First-principles data

Crystal	Space group	Case	Method	Remark	Result	experimental value
tetragonal GaCd₂CuSe₄	I4̄	-2.4% (110) biaxial strain	HSE	-	calculated band gap 1.2 eV	-
orthorhombic Pd₂Ba₂SiGe₅	Amm2	-	GGA-PBEsol	-	lowest optical phonon at the zone centre (negative if imaginary) 83.25 cm⁻¹	-
triclinic GaAlAg₂S₃Te	P1	-	r2SCAN+D4	doubtful: it includes the strain energy of another functional's geometry	formation energy -0.7 eV/atom	-
hexagonal Au₃Nb₄	P6/mmm	-	MACE-MPA-0 (machine-learned potential)	-	bulk modulus 189 GPa	-
Heusler Co₂FeGe	Fm3̄m	ε_[110] = +1.2%, uniaxial	PBEsol+DMFT	-	largest lasting moment of a d shell in the paramagnet 2.567 μB; largest instantaneous moment of a d shell 2.756 μB	-
hexagonal NbTi₂Ge₃	P6̄m2	-	GGA-PBEsol	-	formation energy -0.4 eV/atom	-
β-beryllium monoxide	-	-1.2% (100) biaxial strain	PBEsol+D3(BJ)	-	calculated smallest direct gap 7.500 eV	unstrained BeO (wurtzite, P63mc): band gap 10.6 eV
monoclinic aluminum(III) oxide	C2/m	-	r²SCAN	without LO-TO splitting	highest zone-center phonon 879 cm-1	Al2O3 (corundum, R-3c): highest zone-centre phonon 751 cm⁻¹ (ceramic, Raman backscattering)
monoclinic CaSr₃O₈	P2	-	MS2	-	electron effective mass 1.00 m_e	-
InGaSSe	P63mc	-	PET-MAD-S 1.6+D3(BJ) (machine-learned potential)	-	formation energy -0.7 eV/atom	-
tetragonal Al₈Ag₂RhTi	P422	-	optB88-vdW	-	formation energy -0.2 eV/atom	-
cubic GaRhRuHf	F4̄3m	+4.5% (001) biaxial strain	HSEsol	-	lowest optical phonon at the zone centre (negative if imaginary) 147.9 cm⁻¹	-